When SeTe5Zn6 [Cm] is calculated with HISS, the electron effective mass m* is 0.16 m₀.

We ran DFT (r2SCAN) on Pd5Zn [P-62m] and found that its density of states within about 0.2 eV of the Fermi energy is 1.328 states/eV per atom, its direction-averaged Drude plasma frequency is 3.620 eV, its bare in-plane plasma frequency ωp,ab is 3.921 eV, its Drude plasma frequency for light polarized along c is 2.924 eV, its directionally averaged resistivity–mean free path product is 13.43 10⁻¹⁶ Ω m² and its in-plane ρλ product is 11.46 10⁻¹⁶ Ω m².

We ran hybrid DFT (HSE06) on AgAuLaPd [R3m] and found that its formation energy is -0.64 eV atom⁻¹.

We ran rVV10 on S3TeTiW [P3m1] and found that its theoretical bandgap energy is 0.00 eV.

When AsReV [P4/nmm] is calculated with optPBE-vdW, the density of states within about 0.4 eV of the Fermi energy is 0.683 states/eV per atom.

We ran DFT (PBEsol) on Ce2O2Se [P-3m1] (on the lattice of Yb2O2Se) and found that its mean NN distance is 2.377 Å and its mean bond length between the Ce site and its 4 nearest neighbours is 2.271 Å.

When CdMg4S4Se [I-4m2] is calculated with DFT (r2SCAN) (remark: doubtful), the hole eff. mass (directional harmonic avg.) is 0.664 m₀.

When CdPd2Pt [P4/mmm] (on the lattice of PtPd2In) is calculated with DFT (PBEsol), the density of states within about 0.2 eV of the Fermi energy is 0.919 states/eV per atom and the mean magnitude of the group velocity on the Fermi surface is 3.534 10⁵ m/s.

When wolframite-type MoNiO4 [P2/c] (+1% biaxial strain in the (010) plane) is calculated with DFT (PBEsol) (remark: not the ground state), the net spin moment is 0.33 μB per atom.

When TaNi5 [F-43m] (-1.2% uniaxial strain along [111]) is calculated with DFT (PBEsol), the min. optical phonon freq. at Γ (imag. as negative) is 97.90 1/cm.

We ran DFT (r2SCAN) on BrF2Rb [R-3m] (-0.75% biaxial strain in the (0001) plane) and found that its unit-cell edge length a is 4.582 Å, its lattice parameter c is 17.75 Å, its ρ_calc is 3.140 g/cc, its mean NN distance is 2.188 Å, its shortest Rb–neighbor distance in the first coordination shell is 2.821 Å and its distance from Rb to its farthest first-shell neighbor is 2.821 Å.

We ran DFT (PBEsol) on CuTa [P-6m2] and found that its min. optical phonon freq. at Γ (imag. as negative) is 113.7 1/cm.

When c-Hf3N4 (-1.5% uniaxial strain along [110]) is calculated with LC-ωPBE, the theoretical smallest direct gap is 6.730 eV. In the lab, unstrained Hf3N4 (I-43d) shows a band gap of 1.8 eV (at an unstated temperature, by x-ray absorption and emission).

We ran revPBE0 on SeZn (+1% biaxial strain in the (110) plane) and found that its theoretical bandgap energy is 3.05 eV. In experiments on unstrained SeZn (F-43m), the band gap is 2.71 eV (298 K).

When B6Sc2Ti [P6/mmm] is calculated with TM, the density of states within about 0.2 eV of the Fermi energy is 0.265 states/eV per atom.

When Pt3V [Pm-3m] (-3% uniaxial strain along [001]) is calculated with MEAM (force field), the average volume per atom is 14.3 Å³/atom. When unstrained Pt3V (Pm-3m) is measured, the volume is 14.59 Å³/atom (diffraction).